DFT results

* monoclinic C<sub>12</sub>H<sub>28</sub>NiP<sub>2</sub>Se<sub>4</sub> (space group P2<sub>1</sub>/c, no. 14), pressure: 3 GPa: r2SCAN+rVV10 volume 9 Å3/atom; vs lab value: C12H28NiP2Se4 (P21/c) at ambient pressure: volume 10.85 Å³/atom (100 K, diffraction)
* Sn5Ge10Pb (space group P3m1), -2% biaxial strain in the (0001) plane: DFT-PBEsol volume 27 Å3/atom
* triclinic C<sub>32</sub>H<sub>34</sub>N<sub>2</sub>O<sub>2</sub>S<sub>2</sub> (space group P-1, no. 2): PET-OMat-S+D3(BJ) (machine-learned potential) volume 9 Å3/atom; vs lab value: volume 9.44 Å³/atom (173 K, diffraction)
* tetragonal BaAu<sub>2</sub>AlSn (space group P4/nmm, no. 129), pressure: 2 GPa: DFT-r2SCAN volume 24 Å3/atom
* tetragonal Li<sub>2</sub>MnCl<sub>4</sub> (space group I-4, no. 82): DFT-HSE06 volume 25 Å3/atom
* orthorhombic NbV<sub>2</sub>Si (space group Ama2, no. 40), (100) in-plane biaxial strain of +1%: PET-MAD-S 1.6 (machine-learned potential) volume 14 Å3/atom
* In2PAs (space group P-4m2): DFT-PBEsol volume 27 Å3/atom
* orthorhombic ordered Hf<sub>0.2</sub>Ti<sub>0.8</sub>N (space group Immm, no. 71), under uniaxial strain of +0.5% in the [010] direction: PET-OMat-S (machine-learned potential) volume 10 Å3/atom
* triclinic Sc<sub>10</sub>FeRu (space group P-1, no. 2): DFT-PBEsol volume 21 Å3/atom
* NS2 (space group P-1), at 4.5 GPa: r2SCAN+D3(BJ) volume 15 Å3/atom
* rhombohedral KNaSr<sub>2</sub>Cl<sub>6</sub> (space group R3, no. 146), (10-10) in-plane biaxial strain of -1.6%: PET-OMAD-S (machine-learned potential) volume 30 Å3/atom
* orthorhombic CoPt<sub>2</sub>Ni<sub>3</sub>GeSi<sub>5</sub> (space group Pmm2, no. 25): MACE-MPA-0 (machine-learned potential) volume 13 Å3/atom
* Ta3Pb (space group I-42m): DFT-r2SCAN volume 20 Å3/atom
* orthorhombic VFeIrNi (space group Pmmm, no. 47), (001) in-plane biaxial strain of -0.5%: DFT-PBEsol (remark: doubtful) volume 12 Å3/atom
* Cu2STe (space group R3m): DFT-PBEsol volume 20 Å3/atom
* tetragonal MgLi<sub>2</sub>SiS<sub>4</sub> (space group I-42m, no. 121): DFT-r2SCAN volume 20 Å3/atom